Computed values

According to PBEsol+DMFT at 600 K with a fixed double counting, paramagnetic, Ni3IrTe8 (C2/m) has a DMFT bandgap E_g in the PM phase of 0.0 eV, a m*/m_DFT from DMFT of 1.11, a γ_DMFT per f.u. of 14.8 mJ/(mol K²), a DMFT instantaneous local magnetic moment of 1.009 μB and a long-lived local magnetic moment (DMFT) of 0.08 μB.
At the PBEsol+DMFT at 600 K with a fixed double counting, paramagnetic level, Hf3VMn8 (P3m1) shows a DMFT bandgap E_g in the PM phase of 0.0 eV, a m*/m_DFT from DMFT of 2.76, a γ_DMFT per f.u. of 162.4 mJ/(mol K²), a largest unscreened (instantaneous) local moment along one axis within DMFT of 2.60 μB and a max. long-lived local moment m_z (DMFT, PM phase) of 1.58 μB.
At the PBEsol+DMFT at 600 K with a fixed double counting, paramagnetic level, MnFePd6 (P4/mmm) shows a DMFT bandgap E_g in the PM phase of 0.0 eV, a DMFT instantaneous local magnetic moment of 4.226 μB and a long-lived local magnetic moment (DMFT) of 4.15 μB.
According to PBEsol+DMFT at 600 K, paramagnetic, Ti6SiN4 (P63/mmc) (double counting: following, bands: pbesol, kelvin: 600) has a DMFT bandgap E_g in the PM phase of 0.0 eV, a m*/m_DFT from DMFT of 1.20, a γ_DMFT per f.u. of 19.4 mJ/(mol K²), a long-lived local magnetic moment (DMFT) of 0.21 μB and a DMFT instantaneous local magnetic moment of 1.55 μB.
At the r²SCAN+DMFT at 600 K with a fixed double counting, paramagnetic level, GdNi2Ga (Pmma) (double counting: fixed, bands: r2scan, kelvin: 600) shows a DMFT bandgap E_g in the PM phase of 0.0 eV and a m*/m_DFT from DMFT of 1.18.
According to PBEsol+DMFT at 600 K with a fixed double counting, paramagnetic, Co3In2Ge2 (Immm) has a DMFT bandgap E_g in the PM phase of 0.0 eV, a m*/m_DFT from DMFT of 1.54, a γ_DMFT per f.u. of 18.6 mJ/(mol K²), a largest unscreened (instantaneous) local moment along one axis within DMFT of 1.39 μB and a max. long-lived local moment m_z (DMFT, PM phase) of 0.27 μB.
At the r²SCAN+DMFT at 600 K with a fixed double counting, paramagnetic level, spinel CdCr2S4 (Fd-3m) shows a DMFT bandgap E_g in the PM phase of 1.5 eV, a largest unscreened (instantaneous) local moment along one axis within DMFT of 3.30 μB and a max. long-lived local moment m_z (DMFT, PM phase) of 3.10 μB. When CdCr2S4 (Fd-3m) is measured, the optical gap is 1.6 eV (spinel, 298 K).
At the r²SCAN+DMFT at 600 K with a fixed double counting, paramagnetic level, FeCo2 (P4/mmm) shows a DMFT bandgap E_g in the PM phase of 0.0 eV, a largest unscreened (instantaneous) local moment along one axis within DMFT of 2.60 μB and a max. long-lived local moment m_z (DMFT, PM phase) of 2.29 μB.
According to PBEsol+DMFT at 600 K with a fixed double counting, paramagnetic, NiNb3S6 (P6322) has a DMFT bandgap E_g in the PM phase of 0.0 eV, a m*/m_DFT from DMFT of 1.65, a γ_DMFT per f.u. of 42.5 mJ/(mol K²), a largest unscreened (instantaneous) local moment along one axis within DMFT of 1.68 μB and a max. long-lived local moment m_z (DMFT, PM phase) of 0.61 μB. When it is measured, the band gap is 0 eV (metallic, no gap).
At the PBEsol+DMFT at 600 K with a fixed double counting, paramagnetic level, ScFeGe (P-62m) shows a DMFT bandgap E_g in the PM phase of 0.0 eV, a m*/m_DFT from DMFT of 2.62, a γ_DMFT per f.u. of 32.3 mJ/(mol K²), a largest unscreened (instantaneous) local moment along one axis within DMFT of 2.17 μB and a long-lived local magnetic moment (DMFT) of 1.41 μB.
At the PBEsol+DMFT at 600 K with a fixed double counting, paramagnetic level, CaCoSi2 (Cmcm) (double counting: fixed, bands: pbesol, kelvin: 600) shows a DMFT bandgap E_g in the PM phase of 0.0 eV, a m*/m_DFT from DMFT of 1.17, a γ_DMFT per f.u. of 6.2 mJ/(mol K²), a max. long-lived local moment m_z (DMFT, PM phase) of 0.12 μB and a largest unscreened (instantaneous) local moment along one axis within DMFT of 1.32 μB.
According to PBEsol+DMFT at 600 K with a fixed double counting, paramagnetic, MnFeB3 (Cmcm) has a DMFT bandgap E_g in the PM phase of 0.0 eV, a largest unscreened (instantaneous) local moment along one axis within DMFT of 2.31 μB and a max. long-lived local moment m_z (DMFT, PM phase) of 1.47 μB.
According to r²SCAN+DMFT at 600 K with a fixed double counting, paramagnetic, MAB phase Mn2AlB2 has a DMFT bandgap E_g in the PM phase of 0.0 eV. As measured, it has a band gap of 0 eV (metallic, no gap).
According to PBEsol+DMFT at 600 K with U = 7 eV, paramagnetic, LiLa2MoO6 (P21/c) (u: 7.0, double counting: following, bands: pbesol, kelvin: 600) has a DMFT bandgap E_g in the PM phase of 0.0 eV, a max. long-lived local moment m_z (DMFT, PM phase) of 0.86 μB and a largest unscreened (instantaneous) local moment along one axis within DMFT of 1.62 μB.
At the PBEsol+DMFT at 600 K with a fixed double counting, paramagnetic level, Ni2Pd13 (P-1) shows a DMFT bandgap E_g in the PM phase of 0.0 eV, a m*/m_DFT from DMFT of 1.43, a γ_DMFT per f.u. of 118.0 mJ/(mol K²), a largest unscreened (instantaneous) local moment along one axis within DMFT of 1.08 μB and a max. long-lived local moment m_z (DMFT, PM phase) of 0.71 μB.
At the r²SCAN+DMFT at 600 K with a fixed double counting, paramagnetic level, LaCo2Ga5 (Immm) shows a DMFT bandgap E_g in the PM phase of 0.0 eV, a m*/m_DFT from DMFT of 1.22, a γ_DMFT per f.u. of 11.6 mJ/(mol K²), a largest unscreened (instantaneous) local moment along one axis within DMFT of 1.37 μB and a max. long-lived local moment m_z (DMFT, PM phase) of 0.11 μB.
According to r²SCAN+DMFT at 600 K with a fixed double counting, paramagnetic, Cr3P (I-4) has a DMFT bandgap E_g in the PM phase of 0.0 eV, a largest unscreened (instantaneous) local moment along one axis within DMFT of 2.18 μB and a max. long-lived local moment m_z (DMFT, PM phase) of 0.56 μB.
At the PBEsol+DMFT at 600 K with a fixed double counting, paramagnetic level, FePt2Be (P4/mmm) shows a DMFT bandgap E_g in the PM phase of 0.0 eV, a DMFT instantaneous local magnetic moment of 2.911 μB and a long-lived local magnetic moment (DMFT) of 2.74 μB.
At the PBEsol+DMFT at 600 K with a fixed double counting, paramagnetic level, Ti2ZnN (Cmcm) shows a DMFT bandgap E_g in the PM phase of 0.0 eV, a m*/m_DFT from DMFT of 1.19, a γ_DMFT per f.u. of 6.1 mJ/(mol K²), a largest unscreened (instantaneous) local moment along one axis within DMFT of 1.64 μB and a max. long-lived local moment m_z (DMFT, PM phase) of 0.15 μB.
According to PBEsol+DMFT at 600 K with a fixed double counting, paramagnetic, MnPd3Cu4 (R-3m) (double counting: fixed, bands: pbesol, kelvin: 600) has a DMFT bandgap E_g in the PM phase of 0.0 eV, a max. long-lived local moment m_z (DMFT, PM phase) of 4.00 μB and a largest unscreened (instantaneous) local moment along one axis within DMFT of 4.09 μB.
According to PBEsol+DMFT at 600 K with a fixed double counting, paramagnetic, L12 Fe3Al has a DMFT bandgap E_g in the PM phase of 0.0 eV, a m*/m_DFT from DMFT of 4.11, a γ_DMFT per f.u. of 116.6 mJ/(mol K²), a largest unscreened (instantaneous) local moment along one axis within DMFT of 2.25 μB and a max. long-lived local moment m_z (DMFT, PM phase) of 1.65 μB. As measured, Fe3Al (Fm-3m) has a band gap of 0 eV (metallic, no gap).
At the r²SCAN+DMFT at 600 K with a fixed double counting, paramagnetic level, Ti6AuIn (Pm-3) shows a DMFT bandgap E_g in the PM phase of 0.0 eV, a m*/m_DFT from DMFT of 1.21, a γ_DMFT per f.u. of 26.3 mJ/(mol K²), a DMFT instantaneous local magnetic moment of 1.631 μB and a long-lived local magnetic moment (DMFT) of 0.16 μB.
According to r²SCAN+DMFT at 600 K with a fixed double counting, paramagnetic, Heusler Ni2FeSi (Fm-3m) (double counting: fixed, bands: r2scan, kelvin: 600) has a DMFT bandgap E_g in the PM phase of 0.0 eV, a max. long-lived local moment m_z (DMFT, PM phase) of 2.22 μB and a largest unscreened (instantaneous) local moment along one axis within DMFT of 2.53 μB.
According to r²SCAN+DMFT at 600 K with a fixed double counting, paramagnetic, NbSe4 (P4/mcc) has a DMFT bandgap E_g in the PM phase of 0.0 eV, a m*/m_DFT from DMFT of 1.06, a DMFT instantaneous local magnetic moment of 1.651 μB and a long-lived local magnetic moment (DMFT) of 0.08 μB.